DFT results

According to an optimally tuned hybrid (PBE-based), MgSi4C4O (P3m1) has a min. direct gap minus Eg (optimally tuned hybrid DFT) of 1.08 eV, a tuned short-range Hartree–Fock exchange fraction of 26.2 % and a quadratic spread of the Wannier function used to tune the functional of 1.99 Å².
At the r2SCAN+D4 level, Sb3Te4 (R-3m) shows a crystal density of 6.45 g/cc, an E_hull (compound itself excluded from the hull) of 67 meV atom⁻¹ and a Fermi-level density of states of 0.51 per eV per atom.
According to r2SCAN, the K2Sn2O3 (20-1) surface (C2/m) has a surface energy σ of 0.19 J m-2.
According to HSE06, TaSi4N7 (F-43m) has a magnetic moment of 0.00 Bohr magnetons per atom.
At the G0W0 from r2SCAN (with r2SCAN's spin-orbit coupling added) level, LiZn2BO4 (Pmn21) shows a computed minimum direct band gap (G0W0+SOC) of 5.89 eV and a computed ΔEg (direct minus fundamental, SOC-corrected G0W0) of 0.15 eV.
At the r2SCAN+rVV10 level, a neutral N vacancy in Ca2HgN2 (I4/mmm) shows a change in total supercell magnetisation on introducing a vacancy of 0.00 Bohr magnetons.
According to r2SCANh, Pt31SnS32 (Imm2) has a magnetic moment of 0.00 Bohr magnetons per atom.
According to r2SCAN, the Mg3Pt17Ga4 (118) surface (I4/mmm) has a surface energy σ of 1.57 J m-2.
According to HSE06, Cu3AsS4 (Pmn2_1) has a computed band gap of 0.94 eV. Measurements on it find a band gap of 1.24 eV.
According to HSE06 (on a learned potential's structures, which DFT didn't relax again where its forces were small, with any size correction from that potential's own relaxations, and in HSE06's lattice), Th3N4 (I-43d) (ion: Cu, by: interstitial, directions: 1) (remark: here with no correction for the supercell's size) has a copper interstitial migration energy along the most favorable pathway (HSE06) of 0.91 eV.
According to r2SCAN, BeMoN2 (P6_3mc) has an average volume per atom of 8.8 Å^3/atom.
According to r2SCAN, Nb3Ir3Pt2 (P4_2/n) has a bulk modulus B0 of 288 GPa.
According to r2SCAN, ScInAl2O6 (P2_1/m) has a crystal density of 4.47 g/cc, an E_hull (compound itself excluded from the hull) of 35 meV atom⁻¹ and a cohesive energy of 6.11 eV atom⁻¹.
According to r2SCAN, Ta2Si3As (Pmma) has an average volume per atom of 15.7 Å^3/atom.
At the HSE06 level, TiB3O6 (P6_3cm) shows a computed minimum direct band gap of 2.76 eV.
According to a learned potential, in random cells that it relaxed and DFT didn't, Co3Ni4Ga5 (P-3m1) (pair: Co Ni) has a MLFF-predicted energy of ordering for MLFF-relaxed structures not relaxed in DFT of 1 meV atom⁻¹.